First-principles data

Q: What does optB88-vdW give for Na<sub>2</sub>CsPO<sub>4</sub> (I-42m, no. 121)?
A: The mean atomic volume is 15.7 Å³/atom.

Q: What does mBEEF give for γ-GeTe (Pnma) (at 1 GPa) (remark: doubtful: the cell's symmetry or starting geometry may have kept it from a lower structure)?
A: The strong-absorption onset (α = 10 μm⁻¹) is 0.456 eV, the optical reflectivity at a wavelength of 589 nm is 80.47 %, the refractive index at 589 nm is 2.894, the 589 nm extinction coefficient is 6.641, the refractive index at 193 nm is 1.907 and the 193 nm extinction coefficient is 1.638.
Experiment gives GeTe (distorted rock-salt, R3m) at ambient pressure a refractive index of 6 (electronic part, low-frequency (long-wavelength) limit).

Task: estimate the PBEsol result for UMgBa<sub>2</sub>O<sub>6</sub> (Fm-3m, no. 225) (under biaxial strain of +2% in the (111) plane) (remark: without LO-TO splitting).
Answer: highest-frequency Γ mode without LO–TO splitting 728 cm-1
As measured, unstrained UMgBa2O6 (Fm-3m) has a highest zone-centre phonon of 753 cm⁻¹ (powder, Raman).

Q: What does PBEsol give for In<sub>2</sub>YAgI<sub>6</sub> (R3, no. 146) (in the KYIn<sub>2</sub>I<sub>6</sub> lattice)?
A: The harmonic mean of the directional hole effective masses is 1.168 mₑ.

Task: estimate the HSE06 result for Pb<sub>2</sub>ScNaO<sub>6</sub> (R3, no. 146).
Answer: calculated E<sub>g</sub> (direct) 2.082 eV

Q: What does HISS give for MnNa<sub>3</sub>Cl<sub>5</sub> (I4/mcm, no. 140)?
A: The harmonic mean of the directional hole effective masses is 2.304 mₑ and the largest atomic spin magnetic moment is 4.507 μ_B.

Task: estimate the PET-MAD-S 1.6+D3(BJ) (machine-learned potential) result for C<sub>2</sub>Cl<sub>16</sub>Si<sub>6</sub> (P-1, no. 2) (under 4.5 GPa pressure).
Answer: mean atomic volume 20.2 Å³/atom

Task: estimate the LDA result for ordered Cs<sub>0.5</sub>Rb<sub>0.5</sub>AuS<sub>0.5</sub>Se<sub>0.5</sub> (Amm2, no. 38).
Answer: calculated E<sub>g</sub> (direct) 1.385 eV

Task: estimate the HSE06 result for BN (P-6m2) (+1% uniaxial strain along [1-100]) (remark: doubtful).
Answer: CBM effective mass 0.73 mₑ

Task: estimate the EAM (force field) result for Cu<sub>3</sub>PtNi (Imm2, no. 44).
Answer: incompressibility 157 GPa

Q: What does OFR2 give for Ga<sub>2</sub>Co<sub>5</sub>Mn (I4/mmm, no. 139) (under biaxial strain of +2% in the (110) plane)?
A: The calculated band gap E<sub>g</sub> is 0.00 eV.

Task: estimate the rVV10 result for CoFe<sub>2</sub>Ge (P4/mmm, no. 123).
Answer: magnetocrystalline anisotropy energy per unit volume (positive values favor an easy axis) 0.262 MJ/m³, atomic orbital magnetic moment (most magnetic element) 0.051 μ_B and Hill-averaged Poisson ratio 0.400